When unstrained LiCu2P2 (I4/mmm) is measured, the volume is 14.43 Å³/atom (diffraction). According to GGA-PBE, tetragonal LiCu2P2 [I4/mmm, no. 139] (ε_[001] = +2.4%, uniaxial) has a volume of 14.6 Å³/atom.

According to PBE+D3(BJ), orthorhombic Sn3ZnO4 [Pmm2, no. 25] (-0.75% biaxial strain parallel to (001)) has a volume of 17.2 Å³/atom.

Measurements on NbN (P63/mmc) find a volume of 10.55 Å³/atom (diffraction). At the GGA-PBE level, δ′-niobium nitride [P63/mmc, no. 194] shows a volume of 10.7 Å³/atom.

According to GGA-PBE, monoclinic SnGeBi4Te8 [C2/m, no. 12] (-2.25% biaxial strain parallel to (001)) has a volume of 32.1 Å³/atom.

At the PBE+D3(BJ) level, trigonal TaSSe [P-3m1, no. 164] (P-3m1-ordered, unlike-pair fraction 25%) shows a volume of 19.8 Å³/atom.

According to PET-OMAD-S+D3(BJ) (machine-learned potential), orthorhombic SrPbAsI [Pmm2, no. 25] has a volume of 43.1 Å³/atom.

At the GGA-PBE level, cubic CsRbHfCl6 [F-43m, no. 216] shows a volume of 32.9 Å³/atom.

At the r2SCAN meta-GGA level, rhombohedral Zr2CN [R-3m, no. 166] shows a volume of 12.6 Å³/atom.

At the PET-OMat-S (machine-learned potential) level, WTeO6 [P4mm] (remark: doubtful) shows a volume of 14.1 Å³/atom.

At the PET-MAD-S 1.6 (machine-learned potential) level, PdPt5Ge3 [Amm2] (at 12 GPa) shows a volume of 14.6 Å³/atom.

According to GGA-PBEsol, W2MoSi6 [C222] (-0.8% biaxial strain in the (100) plane) has a volume of 13.1 Å³/atom.

At the DFT-LDA level, TlAs [Pm-3m] shows a volume of 23.2 Å³/atom.